Crystal  Space group  System  Method  Remark  Result  observed
GaAuSc  P63mc  -  PET-MAD-S 1.6 (machine-learned potential)  -  elastic stiffness c44 46.30 GPa; Poisson's ratio (Hill) 0.308; polycrystalline P-wave velocity 3.944 km/s; transverse acoustic velocity v_T in polycrystalline form 2.079 km/s; θ_D from the mean sound velocity 261.8 K  -
Ti8C5  R-3m  +3% isotropic strain within the (0001) plane  GFN1-xTB (tight binding)  -  volume per atom 12.2 A^3/atom  -
CuCoSb6  Pmn21  ε_[010] = +1.5%, uniaxial  DFT-LDA  -  volume per atom 23.0 A^3/atom  -
Cu4NiGd2B4  C2/m  -  PBE+U  -  volume per atom 12.9 A^3/atom  -
2H-GaCuO2  P63/mmc  -  GGA-PBE  -  ΔE_f -1.32 eV per atom  -
wurtzite BeO  P63mc  ε_[0001] = -1.6%, uniaxial  Tersoff (force field)  -  volume per atom 7.3 A^3/atom  unstrained BeO (P63mc): volume 6.90 Å³/atom (diffraction)
rock-salt CaS  Fm-3m  at 6 GPa  GW (G₀W₀@LDA)  -  theoretical energy band gap 3.96 eV  CaS (cubic, Fm-3m) at ambient pressure: band gap 4.52 eV (single crystal, indirect, optical absorption)
YIn5N6  P31m  -  r²SCAN  -  mass density 6.448 g/cc; average distance from each atom to its closest neighbor 2.172 Å; lattice parameter along the a axis 6.231 Å; length of lattice vector c 5.722 Å; Y-site bond length averaged over the 4 nearest neighbours 2.256 Å  -
AgCu3I4  P-43m  -  r²SCAN  -  ΔE_f -0.34 eV per atom  -
Mg2BiSbN4  I-4m2  -  PET-OMat-S (machine-learned potential)  without LO-TO splitting  highest Γ-point phonon frequency 436 1/cm  -
RhFeGe  P-62m  -  GGA-PBEsol  -  DOS near E_F (about ±0.2 eV) 0.704 states/eV per atom; spin polarisation of the electronic states near the Fermi level -63.66 %; largest local magnetic moment (spin contribution) 2.762 Bohr magnetons  -
Sn2HfN4  Pm  at the lattice parameters of GeSn2N4  GGA-PBE  -  average distance from each atom to its closest neighbor 2.022 Å; Hf-site bond length averaged over the 4 nearest neighbours 2.022 Å  -
PdWSi  Pnma  +1% isotropic strain within the (001) plane  GGA-PBE  -  volume per atom 14.9 A^3/atom  -
Sb2SeTe2  -  sheet, +2% uniaxial strain along the shortest lattice vector  GGA-PBEsol  -  theoretical energy band gap 0.53 eV  -
Al4Pd3Ag3La2  Amm2  -  GGA-PBE  -  volume per atom 19.6 A^3/atom  -
ordered Sn0.5Ge1.5SiN4  Pm  -  r2SCAN+rVV10  doubtful: it includes the strain energy of another functional's geometry  ΔE_f -0.48 eV per atom  -